Simulation summary

DFT-PBEsol run on RuPt (P4/mmm), Ag substituting for Ru (Ag_Ru), biaxial ε∥ = -1.6% on (001), doping level 1/16 finished: lattice constant a = 2.656 Å, lattice constant c = 3.959 Å, mean distance from the doped site to its 12 nearest neighbours = 2.750 Å, change in volume per atom = 0.569 %
DFT-PBEsol run on LaAuGe(11-20) slab (P6_3mc), 4.5 Å thin film (remark: doubtful) finished: density of states within about 0.2 eV of the Fermi level = 0.429 states/eV per atom
PBE+D3 run on spinel MgGa2O4, neutral missing Ga atom (v_Ga), 28-site supercell, all Δμ = 0 relative to the elemental phases (remark: doubtful: it includes the strain energy of another functional's geometry) finished: formation energy = 9.56 eV
DFT-PBE run on Fe2GaN3 (Imm2), (010) surface, 4.7 Å film (remark: doubtful) finished: surface energy = 1.26 J/m²
DFT-PBE run on FeWCoNi (Cmme) finished: density of states within about 0.4 eV of the Fermi level = 0.826 states/eV per atom, spin polarisation near the Fermi level = -22.33 %, largest spin moment on one atom = 1.721 μB
HSE06@PBE run on Sr2PdO3, (001) surface slab, thickness ≈ 13 Å finished: electron affinity = 2.05 eV
DFT-r2SCAN run on Ni2ZnGa (P4/mmm), (110) surface, 4.0 Å film (remark: doubtful: it includes the strain energy of another functional's geometry) finished: surface energy = 1.49 J/m²
DFT-PBEsol run on Al2PAs (Cm), (010) surface, 6.0 Å film finished: ionization potential = 5.46 eV
DFT-PBEsol run on Si3Ge2Sn(11-20) slab (P3m1), 4.0-Å-thick slab passivated with hydrogen finished: surface energy relative to the bulk and H2 molecules = 0.209 J/m²
DFT-PBE run on PdTe2 (C2/m) finished: calculated band gap = 0.00 eV [experiment: PdTe2 (C6, P-3m1): band gap 0 eV (a metal, no gap)]
PET-OMat-S+D3(BJ) (machine-learned potential) run on MnBi2Te4 (R-3m) (remark: not the ground state) finished: volume = 30.6 Å³ per atom [experiment: volume 31.69 Å³/atom (diffraction)]
SevenNet-l3i5 (machine-learned potential) run on MoW2N3 (R32), neutral missing W atom (v_W), 24-site supercell, all Δμ = 0 relative to the elemental phases finished: formation energy = -0.57 eV